formula & symmetry & theory & remark & computed band gap [eV] & expt. \\
\hline
CsCr$_{3}$S$_{3}$ & P6$_{3}$/m, #176 & PBE & - & 0.00 & - \\
WRh$_{3}$ & P6$_{3}$/mmc, #194 & r2SCAN & - & 0.00 & - \\
Ba$_{3}$MgS$_{4}$ & I-43m, #217 & r2SCAN & - & 2.80 & - \\
Sr$_{2}$CdSnS$_{4}$ & Pm, #6 & r2SCAN & - & 1.03 & - \\
Cd$_{2}$GaSi$_{2}$As$_{5}$ & C2, #5 & HSE06 & - & 1.28 & - \\
Ca$_{2}$NI & R-3m, #166 & HSE06 & - & 3.37 & - \\
Cs$_{2}$ScInBr$_{6}$ & Fm-3m, #225 & HSE06 & - & 3.02 & - \\
alpha-LiFeO2-type LiInO$_{2}$ & - & HSE06 & - & 3.45 & band gap = 4.0 eV (tetragonal, powder, UV-vis diffuse reflectance) \\
YFeCo$_{2}$Ni$_{2}$ & Cmmm, #65 & r2SCAN & - & 0.00 & - \\
Hf$_{2}$ZrS$_{6}$ & P-31m, #162 & HSE06 & - & 1.78 & - \\
LiEuP & P6$_{3}$/mmc, #194 & r2SCAN+rVV10 & - & 0.00 & - \\
La$_{2}$Fe$_{3}$Co$_{3}$Ge$_{2}$ & P-4m2, #115 & r2SCAN & - & 0.00 & - \\
Ni$_{2}$BH & I4/mcm, #140 & r2SCAN & - & 0.00 & - \\
Na2PbO3 & C2/m & PBE & - & 1.24 & - \\
Ba$_{2}$CePaO$_{6}$ & C2/m, #12 & HSE06 & - & 2.94 & - \\
Ca$_{5}$Au$_{3}$ & I4/mcm, #140 & PBE & - & 0.00 & - \\
double perovskite Ba$_{2}$ZnMoO$_{6}$ & - & r2SCANh & - & 3.43 & - \\
KAu$_{5}$S$_{4}$ & I4/m, #87 & HSE06 & - & 1.80 & - \\
PmMg$_{9}$Cd$_{6}$Bi$_{11}$ & R3m, #160 & r2SCAN & 4f levels left out & 0.00 & - \\
SrBiF$_{6}$ & Cmme, #67 & PBEsol & - & 0.00 & - \\
CuZn$_{2}$AlTe$_{4}$ & Pmn2$_{1}$, #31 & HSE06 & - & 2.24 & - \\
Cs$_{2}$MnP$_{2}$O$_{7}$ & Pmmn, #59 & r2SCAN+U & - & 3.01 & - \\
GaSbCl6 & Cc & HSE06 & - & 4.36 & - \\
U$_{7}$Si$_{2}$As & Aea2, #41 & r2SCAN & - & 0.00 & - \\
1T-IrTe$_{2}$ & - & r2SCAN+rVV10 & - & 0.00 & IrTe2 (C2/m): band gap = 0 eV (a metal, no gap) \\
Na$_{2}$Mg$_{3}$C$_{6}$Cl$_{8}$ & C2/m, #12 & r2SCAN+rVV10 & - & 0.00 & - \\
Ca$_{2}$BN$_{2}$ & C2/m, #12 & r2SCAN & - & 0.15 & - \\
NdPtSi & I4$_{1}$md, #109 & PBE & 4f levels left out & 0.00 & - \\
Ni$_{12}$Fe$_{7}$O$_{24}$ & C2/m, #12 & r2SCAN+U & - & 0.00 & - \\
Be$_{2}$As$_{2}$O$_{7}$ & Pm, #6 & HSE06 & - & 3.99 & - \\
2H-MoTe$_{2}$ & - & HSE06 & - & 1.13 & band gap = 1.0 eV (2H) \\
BaBe2Si2O7 & C2 & HSE06 & - & 7.54 & - \\